Computed values

* silver carbonate in P21/m: DFT-HSE06 V/N 14 A^3/atom [lab value: volume 12.57 Å³/atom (diffraction)]